Formula  Symmetry  System  Theory  Result  experiment
trigonal MgSbTe₂I  P321, No. 150  -  rev-vdW-DF2  magnetic moment 0.00 μB per atom  -
monoclinic ScHf₃C₄ (scandium hafnium carbide)  P2/m, No. 10  O at infinite dilution  DFT-r2SCAN  heat of solution of O on C's site -5.78 eV; heat of solution of O on C's site at saturation 0.71 eV; change of volume by one atom of O on C's site -4.0 Å³  -
triclinic Fe₄As₅Se₃  P1, No. 1  -  DFT-r2SCAN  formation energy -0.20 eV per atom  -
trigonal Hf₂Ta₄C₅ (hafnium tantalum carbide)  P3₁12, No. 151  Cu at infinite dilution  DFT-r2SCAN  heat of solution of Cu 3.67 eV; heat of solution of Cu at saturation 3.67 eV; change of volume by one atom of Cu -3.2 Å³; excess of the heat at saturation over that from the element 0.00 eV  -
tetragonal Al₅GeP₄  I4̄m2, No. 119  -  DFT-PBEsol  magnetic moment 0.00 μB per atom  -
orthorhombic Pd₂IrSbTe₂  Pnma, No. 62  -  DFT-PBEsol  volume 20.5 Å³ per atom  -
orthorhombic KZr₂Se₃S  Cmcm, No. 63  -  r²SCAN+rVV10  largest atomic moment 0.13 μB; magnetisation 0.03 T; size of the spin polarisation at Fermi level 57 %; lead of parallel spins over the best other order 10 meV per magnetic atom  -
monoclinic Na₂Zr₇N₁₀ (sodium zirconium nitride)  P2₁/m, No. 11  (001) surface plane  DFT-r2SCAN  surface energy 0.98 J/m²  -
tetragonal SrNi₄Sb₂ (strontium nickel antimonide)  I4/mcm, No. 140  -  DFT-r2SCAN  formation energy -0.36 eV per atom  -
Cs2Li2SiO4  P-1  -  DFT-r2SCAN  bulk modulus 44 GPa  -
Zr11NbSn6  P-31m  -  DFT-r2SCAN  volume 21.8 Å³ per atom  -
tetragonal Ba₄BiSc₂O₆ (barium bismuth scandium oxide)  I4/mmm, No. 139  -  DFT-r2SCAN  density 6.00 g/cm³; energy above competing phases -22 meV/atom; cohesive energy 5.75 eV/atom; states at Fermi level 0.07 per eV per atom  -
InGaN2  P-4  -  DFT-HSE06  calculated least direct gap 1.22 eV; calculated band gap with spin-orbit coupling 1.21 eV  In0.5Ga0.5N (alloy, wurtzite, P63mc): band gap 1.75 eV (film, 295 K, optical absorption)
Cr2RhO6  P42/mnm  -  DFT-r2SCAN  largest atomic moment 1.79 μB; magnetisation 0.40 T; size of the spin polarisation at Fermi level 100 %; lead of parallel spins over the best other order 90 meV per magnetic atom  -
triclinic Co₄Cr₅O₁₉ (cobalt chromium oxide)  P1̄, No. 2  -  r²SCAN+U+rVV10  largest atomic moment 2.51 μB; magnetisation 0.00 T; lead of parallel spins over the best other order -8 meV per magnetic atom  -
cubic intermetallic Ta₃NbNi₂  Fd3̄m, No. 227  -  DFT-r2SCAN  magnetic moment 0.00 μB per atom  -